ScAlBr$_{6}$ (R$\bar{3}$) by PBE → density 4.072 g/cm³, mean distance to the nearest neighbour 2.556 Å, lattice constant a 6.625 Å, lattice constant c 17.75 Å, mean distance from Br to its 2 nearest neighbours 2.609 Å
LuTaO$_{4}$ (P2/c) by PBE → density 9.239 g/cm³, mean distance to the nearest neighbour 1.983 Å, lattice constant a 5.006 Å, lattice constant b 5.755 Å, lattice constant c 5.248 Å, β of the conventional cell 93.29 ° [observed: a = 5.237, b = 5.424, c = 5.058 Å (M'-type fergusonite, P2/a, ceramic, P2/a setting, powder XRD, on the paper's own axes); LuTaO4 (phase not stated): density = 9.75 g/cm³]
In$_{2}$Al$_{2}$P$_{3}$As (Cmm2) by PBE → density 3.885 g/cm³, mean distance to the nearest neighbour 2.458 Å, lattice constant a 8.149 Å, lattice constant b 8.180 Å, lattice constant c 5.789 Å, mean distance from Al to its 4 nearest neighbours 2.428 Å
Cs$_{3}$LaLu$_{2}$S$_{6}$ (C2/m) by PBEsol → density 5.280 g/cm³, mean distance to the nearest neighbour 2.884 Å, lattice constant a 7.037 Å, lattice constant b 12.19 Å, lattice constant c 8.261 Å, β of the conventional cell 106.5 °
ZrCl$_{4}$ (P2/c) by r²SCAN+D3(BJ) → density 2.837 g/cm³, lattice constant a 6.311 Å, lattice constant b 7.351 Å, lattice constant c 6.220 Å, β of the conventional cell 109.1 °, mean distance from Zr to its 6 nearest neighbours 2.498 Å [observed: density = 2.8 g/cm³ (specific gravity), a = 6.361, b = 7.407, c = 6.256 Å (X-ray diffraction, on the paper's own axes)]
Zn$_{2}$CdSb$_{2}$P$_{4}$ (P$\bar{4}$2m) by PBE → density 4.497 g/cm³, mean distance to the nearest neighbour 2.603 Å, lattice constant a 6.018 Å, lattice constant c 6.226 Å, mean distance from Zn to its 4 nearest neighbours 2.566 Å, mean distance from Cd to its 4 nearest neighbours 2.750 Å
Bi$_{4}$Sb$_{4}$Te$_{3}$Se$_{3}$ (Cm) by PBE → density 7.061 g/cm³, mean distance to the nearest neighbour 2.971 Å, lattice constant a 28.10 Å, lattice constant b 4.343 Å, lattice constant c 7.520 Å, β of the conventional cell 95.26 °
Ta$_{2}$TiVO$_{8}$ (Cm) by LDA → density 6.608 g/cm³, mean distance to the nearest neighbour 1.882 Å, lattice constant a 12.28 Å, lattice constant b 3.873 Å, lattice constant c 6.518 Å, β of the conventional cell 107.3 °
ZnCdRh4O8 (F-43m) by PBEsol → density 7.385 g/cm³, mean distance to the nearest neighbour 2.037 Å, lattice constant a 8.641 Å, mean distance from Zn to its 4 nearest neighbours 2.049 Å, mean distance from Cd to its 4 nearest neighbours 2.141 Å
In$_{3}$GaPSb$_{3}$ (Amm2) by PBEsol → density 5.471 g/cm³, mean distance to the nearest neighbour 2.654 Å, lattice constant a 4.411 Å, lattice constant b 8.894 Å, lattice constant c 12.54 Å, mean distance from Ga to its 4 nearest neighbours 2.631 Å
CsKRb2I2Br2 (I-4m2) by PBE → density 3.182 g/cm³, mean distance to the nearest neighbour 3.563 Å, lattice constant a 7.392 Å, lattice constant c 14.45 Å, mean distance from Rb to its 6 nearest neighbours 3.669 Å, mean distance from K to its 6 nearest neighbours 3.638 Å
Li$_{4}$Cd$_{2}$SiGeO$_{8}$ (Pm) by PBEsol → density 4.423 g/cm³, mean distance to the nearest neighbour 1.824 Å, lattice constant a 5.101 Å, lattice constant b 6.534 Å, lattice constant c 5.421 Å, β of the conventional cell 90.17 °
Ga$_{6}$P$_{5}$N (P31m) by PBE → density 4.269 g/cm³, mean distance to the nearest neighbour 2.212 Å, lattice constant a 6.526 Å, lattice constant c 6.194 Å, mean distance from P to its 4 nearest neighbours 2.379 Å, mean distance from N to its 4 nearest neighbours 2.025 Å
Cs$_{2}$LiAgCl$_{4}$ (P4mm) by PBEsol → density 3.755 g/cm³, mean distance to the nearest neighbour 2.696 Å, lattice constant a 4.910 Å, lattice constant c 9.585 Å, mean distance from Ag to its 5 nearest neighbours 2.626 Å, mean distance from Li to its 5 nearest neighbours 2.518 Å
Al6Sb4AsP (C222) by PBE → density 3.821 g/cm³, mean distance to the nearest neighbour 2.569 Å, lattice constant a 6.026 Å, lattice constant b 18.07 Å, lattice constant c 6.026 Å, mean distance from P to its 4 nearest neighbours 2.460 Å
CoIr (P4/mmm) by PBEsol → density 17.15 g/cm³, mean distance to the nearest neighbour 2.564 Å, mean distance from Ir to its 12 nearest neighbours 2.582 Å, mean distance from Co to its 12 nearest neighbours 2.582 Å
Ca$_{3}$Zn$_{6}$As$_{3}$Bi$_{2}$P (P31m) by PBE → density 5.646 g/cm³, mean distance to the nearest neighbour 2.648 Å, lattice constant a 7.477 Å, lattice constant c 7.206 Å, mean distance from Bi to its 4 nearest neighbours 2.781 Å, mean distance from P to its 4 nearest neighbours 2.465 Å
Hf$_{2}$ZrTiO$_{8}$ (I$\bar{4}$) by PBEsol → density 7.991 g/cm³, mean distance to the nearest neighbour 1.974 Å, lattice constant a 5.009 Å, lattice constant c 10.34 Å, mean distance from Ti to its 4 nearest neighbours 1.856 Å
K$_{8}$TiPbO$_{8}$ (P1) by PBEsol → density 3.260 g/cm³, mean distance to the nearest neighbour 2.258 Å, lattice constant a 6.456 Å, lattice constant b 6.475 Å, lattice constant c 9.685 Å, mean distance from Pb to its 4 nearest neighbours 2.084 Å
Hf$_{2}$ZrN$_{4}$ (Fd$\bar{3}$m) by PBEsol → density 9.141 g/cm³, mean distance to the nearest neighbour 2.113 Å, lattice constant a 9.015 Å, mean distance from Hf to its 4 nearest neighbours 2.179 Å, mean distance from Zr to its 4 nearest neighbours 2.087 Å
Cd$_{2}$Zn$_{2}$SSe$_{3}$ (Pm) by PBEsol → density 5.314 g/cm³, mean distance to the nearest neighbour 2.435 Å, lattice constant a 6.741 Å, lattice constant b 4.089 Å, lattice constant c 7.081 Å, β of the conventional cell 90.02 °
HfSnSe$_{4}$ (Pc) by PBEsol → density 7.361 g/cm³, mean distance to the nearest neighbour 2.674 Å, lattice constant a 6.106 Å, lattice constant b 6.680 Å, lattice constant c 6.787 Å, β of the conventional cell 92.33 °
ordered AlSb$_{0.5}$P$_{0.5}$ (P$\bar{4}$m2) by PBEsol → density 3.494 g/cm³, mean distance to the nearest neighbour 2.473 Å, mean distance from P to its 4 nearest neighbours 2.425 Å, mean distance from Sb to its 4 nearest neighbours 2.617 Å
HfZrSO$_{3}$ (Amm2) by PBE → density 6.504 g/cm³, mean distance to the nearest neighbour 2.186 Å, lattice constant a 3.352 Å, lattice constant b 6.782 Å, lattice constant c 7.856 Å, mean distance from O to its 3 nearest neighbours 2.123 Å